Simulation summary

formula; space group; case; functional; remark; result; experiment
Zr3V2Ge3; P63/mcm, No. 193; -; r²SCAN; -; "unit-cell parameter a 7.775 Å; unit-cell parameter c 5.253 Å"; -
VAlF5(001) slab; Immm, No. 71; 11.3-Å-thick slab; r2SCAN+D3(BJ)-ATM; -; conduction band minimum below the vacuum level 4.53 eV; -
Tl2PdClBr3; Amm2, No. 38; -; DD-PBE0; -; calculated electronic gap between occupied and empty levels 2.534 eV; -
La2CrFeB8; Amm2; -; r²SCAN; -; magnetic moment 0.17 μ_B/atom; -
Ti3In; Fm-3m, No. 225; neutral indium on the titanium site (next to 4 In and 4 Ti), 32 atoms per supercell; r2SCAN+rVV10; doubtful; total spin moment per cell 21.52 μ_B; -
UAu2; P6/mmm, No. 191; -; rVV10; not the ground state; "DOS near EF (about ±0.2 eV) 1.603 states/eV per atom; average Fermi velocity 1.997 10⁵ m/s; spin polarization near EF 66.53 %; maximum spin magnetic moment on a single atom 1.938 μ_B"; ordered moment 1 μB (for U, 2 K, magnetometry and neutron diffraction)
La3Rh2NiSn3(10-10) slab; P-62m, No. 189; 6.5-Å-thick slab; PBEsol+DMFT; -; calculated band gap 0.00 eV; -
Sc5Bi; Cmmm; -; WC; doubtful: it includes the strain energy of another functional's geometry; enthalpy of formation -0.25 eV atom⁻¹; -
ordered MoVS3.5Se0.5; P3m1, No. 156; neutral molybdenum monovacancy (site 2 of 2), 36 atoms per supercell; HSE06+D3(BJ); -; "DOS near EF (about ±0.4 eV) 0.047 states/eV per atom; spin polarization near EF 20.95 %; total spin moment per cell 6 μ_B; maximum spin magnetic moment on a single atom 1.097 μ_B"; -
MoRu2Si(110) slab; P4/mmm, No. 123; 6.0-Å-thick slab; r²SCAN; -; "average nearest-neighbor distance 2.498 Å; vertical distance between the film's topmost and bottommost nuclei 4.460 Å; minimum nearest-neighbour distance 2.428 Å"; -
Ti6NiAs2; -; slab cut parallel to the (10-10) plane, around 12 Å in thickness, indices relative to the ordered structure's axes; HSE; doubtful; workfunction 3.67 eV; -
CuAl2O4 (copper aluminate); Fd-3m, No. 227; neutral copper on the aluminum site, 28 atoms per supercell; r²SCAN; -; "DOS near EF (about ±0.4 eV) 0.315 states/eV per atom; spin polarization near EF -83.40 %; total spin moment per cell 6 μ_B; maximum spin magnetic moment on a single atom 0.884 μ_B"; -
V5Sb4(110) slab; I4/m, No. 87; 13.8-Å-thick slab; r2SCAN+D3(BJ)+SOC; doubtful: it includes the strain energy of another functional's geometry; γ_surf 0.89 J/m²; -
ordered Mg0.25Zn0.75S0.25Se0.75; Cm, No. 8; neutral magnesium monovacancy, 32 atoms per supercell; r²SCAN; -; "calculated maximum gap around the Fermi energy 2.230 eV; calculated electronic gap between occupied and empty levels 0.000 eV"; -
Sc5SiSe4(100) slab; I4/m, No. 87; 8.6-Å-thick slab; optB88-vdW; -; workfunction 3.45 eV; -
Ac2NOCl; P3m1, No. 156; neutral actinium monovacancy (next to 1 N and 3 O), 30 atoms per supercell; r²SCAN; -; "mean radial displacement of the defect's first coordination shell (positive outward) 0.475 Å; displacement d_max of the most displaced host atom 0.482 Å"; -
TiAs (titanium arsenide); P213, No. 198; (001) facet, 10.0-Å-thick slab; GGA-PBEsol; -; DOS near EF (about ±0.4 eV) 0.663 states/eV per atom; -
Hf2Rh2In(100) slab; P4/mbm, No. 127; 7.5-Å-thick slab; r²SCAN; -; "average nearest-neighbor distance 2.710 Å; vertical distance between the film's topmost and bottommost nuclei 5.838 Å; minimum nearest-neighbour distance 2.623 Å"; -
RuRh2Pt6; C2/m, No. 12; -; PET-OMAD-S (machine-learned potential); -; compression modulus 270 GPa; -
In2GaSb3; P3m1, No. 156; boron replacing gallium (site 1 of 2), 1-in-8 replacement; GGA-PBEsol; -; substitution energy 2.28 eV; -
Pt4Ag(001) slab; C2/m, No. 12; 12.0-Å-thick slab; GGA-PBEsol; -; γ_surf 2.29 J/m²; -
ordered Mg0.2Cd0.8S; Cm, No. 8; -; GAM; -; "calculated maximum gap around the Fermi energy 1.583 eV; calculated electronic gap between occupied and empty levels 1.583 eV"; -
Ti3Ta3Ge4; C2, No. 5; -; r2SCAN+SOC; -; DOS near EF (about ±0.4 eV) 0.357 states/eV per atom; -
Rb2KOCl(110) slab; Cmcm, No. 63; 3.9-Å-thick slab; GGA-PBEsol; -; conduction band minimum below the vacuum level 1.11 eV; -